Computed values

When chalcopyrite lithium indium telluride is calculated with DFT-PBEsol, the lowest optical phonon at the zone centre (negative if imaginary) is 38.75 cm⁻¹, the mean lattice thermal conductivity at 300 K is 3.131 W/(m K), the lattice thermal conductivity across the c axis at 300 K is 2.743 W/(m K), the lattice thermal conductivity along the c axis at 300 K is 3.906 W/(m K) and the mean lattice thermal conductivity at 300 K with a single isotope of each element is 3.167 W/(m K). When lithium hexafluorotantalate (space group No. 225) is calculated with DD-PBE0, the calculated smallest direct gap is 12.52 eV. We ran optB88-vdW on CdI2-type SiS2 (space group P-3m1) (+1% uniaxial strain along [11-20]) and found that its calculated band gap is 1.28 eV. When LaMg2Zn2 (space group No. 139) (-2% biaxial strain parallel to (110)) is calculated with vdW-DF2 (remark: doubtful: the differences between the cells may be largely numerical noise or rounding; without LO-TO splitting), the highest zone-center phonon frequency is 289 cm-1. When ZrRh2 (space group Fd-3m) (on the lattice of ZrCo2) is calculated with DFT (r2SCAN), the mean distance to the nearest neighbour is 2.557 Å and the mean distance from the Rh site to its 6 nearest neighbours is 2.418 Å. We ran BEEF-vdW on N6Nb2Ta3Ti (space group No. 155) and found that its formation energy is -1.12 eV/atom. We ran SevenNet-l3i5 (machine-learned potential) on potassium hexafluoroplatinate(V) (space group No. 148) and found that its volume is 15.4 Å³/atom. We ran PET-MAD-S 1.6 (machine-learned potential) on AlY2Zn (space group No. 38) and found that its shear modulus (Hill average) is 26.39 GPa, its Young's modulus (Hill average) is 67.90 GPa, its Poisson's ratio (Hill average) is 0.287, its longitudinal speed of sound in a polycrystal is 4.376 km/s, its transverse speed of sound in a polycrystal is 2.393 km/s and its elastic Debye temperature is 274.1 K. We ran DFT (r2SCAN) on TaAu (space group P4/nmm) (+1.2% uniaxial strain along [100]) and found that its calculated band gap is 0.00 eV. When AlCu2GaO4 (space group No. 164) (under an applied pressure of 8 GPa) is calculated with DFT (r2SCAN), the change in volume is -4.166 %. When Cu2LaZn2 (space group No. 139) (+3% biaxial (110) strain at constant perpendicular cell length) is calculated with BEEF-vdW, the density of states within about 0.2 eV of the Fermi level is 0.700 states/eV per atom, the energy relative to the unstrained cell is 14.12 meV/atom and the mean in-plane stress, positive in tension is 3.696 GPa. We ran MACE-MPA-0 (machine-learned potential) on Cs2NaO9Ta3 (space group No. 164) and found that its shear modulus (Hill average) is 108.7 GPa, its Young's modulus (Hill average) is 269.8 GPa, its elastic constant C11 is 319.8 GPa, its elastic constant C12 is 99.47 GPa, its elastic constant C13 is 105.8 GPa and its elastic constant C33 is 303.4 GPa. We ran HISS on Ag3CuIn2 (space group No. 6) and found that its calculated band gap is 0.00 eV. When H3KNa2 (space group No. 71) is calculated with r2SCAN+D3(BJ) (remark: doubtful), the hole mass (harmonic mean over directions) is 1.901 m_e. When AuH4WNS4 (space group I-4) is calculated with rVV10 (remark: without LO-TO splitting), the highest zone-center phonon frequency is 3244 cm-1. When GeIn2MgN4 (space group No. 121) is calculated with DFT-PBEsol, the mean electron effective mass is 0.11 m_e. When SnPb2CGe2 (space group I-4m2) is calculated with DFT-PBEsol, the elastic constant C33 is 74.14 GPa, the elastic constant C44 is 30.22 GPa, the Poisson's ratio (Hill average) is 0.334, the longitudinal speed of sound in a polycrystal is 3.364 km/s, the transverse speed of sound in a polycrystal is 1.681 km/s and the elastic Debye temperature is 189.6 K. We ran HISS+SOC on Ag2LaSn2Sr (space group No. 164) and found that its volume is 27.9 Å³/atom. We ran PET-OMat-S (machine-learned potential) on BrI3K2Sn (space group No. 71) (remark: without LO-TO splitting) and found that its highest zone-center phonon frequency is 99 cm-1. When CuLiSc4 (space group No. 65) is calculated with hybrid DFT (HSE06), the formation energy is -0.02 eV/atom. We ran DFT-PBEsol on Br4InRb2Tl (space group No. 10) (remark: without LO-TO splitting) and found that its highest zone-center phonon frequency is 92 cm-1. We ran DFT (r2SCAN) on BCu2InS4 (space group No. 82) and found that its highest zone-centre vibration of the computed cell is 584.1 cm⁻¹ and its energy of mixing from CuInS2 and CuBS2 in the I-42d structure is 26.84 meV/atom. We ran PET-OMat-S (machine-learned potential) on MoNi4Pd (space group No. 216) and found that its lowest optical phonon at the zone centre (negative if imaginary) is 80.05 cm⁻¹. When CsIO3 (space group Pmn21) is calculated with DFT-PBEsol, the volume is 19.5 Å³/atom. Experiment gives CsIO3 (R3m) a volume of 20.37 Å³/atom (296 K, diffraction). When GaInPSb (space group No. 160) (using the InGaAsSb cell parameters) is calculated with DFT-PBEsol, the lowest optical phonon at the zone centre (negative if imaginary) is 32.56 cm⁻¹. We ran hybrid DFT (HSE06) on AgAl (space group No. 129) and found that its density of states within about 0.4 eV of the Fermi level is 0.231 states/eV per atom and its highest zone-centre vibration of the computed cell is 304.1 cm⁻¹. When HfSiO4 (space group P63mc) (on the lattice of TiSiO4) is calculated with MACE-MPA-0 (machine-learned potential) (remark: without LO-TO splitting), the highest zone-center phonon frequency is 1268 cm-1. Measurements on unstrained HfSiO4 (I41/amd) find a highest zone-centre phonon of 1022 cm⁻¹ (powder, Raman spectroscopy). We ran WC on La4NiGa3 (space group Pmm2) and found that its calculated band gap is 0.00 eV. We ran mBEEF on Si7Sn (space group No. 160) and found that its volume is 21.6 Å³/atom. We ran DFT (r2SCAN) on KTaO3 (space group Pm-3m) (+1.5% uniaxial strain along [110]) and found that its density is 6.926 g/cm³, its mean distance to the nearest neighbour is 2.162 Å, its shortest distance from O to its first shell of neighbours is 1.995 Å, its longest distance from O to its first shell of neighbours is 2.007 Å and its mean transverse strain is -0.381 %. Measurements on unstrained KTaO3 (cubic perovskite, Pm-3m) find a density of 7.012 g/cm³. We ran MACE-MPA-0 (machine-learned potential) on Pd6WZn (space group No. 123) and found that its shear modulus (Hill average) is 81.87 GPa, its Young's modulus (Hill average) is 213.8 GPa, its elastic constant C11 is 265.7 GPa, its elastic constant C12 is 146.6 GPa, its elastic constant C13 is 143.9 GPa and its elastic constant C33 is 249.7 GPa. We ran hybrid DFT (HSE06) on K2CoF2Br2 (space group C2/m) (-1% biaxial strain in the (001) plane) and found that its volume is 23.1 Å³/atom.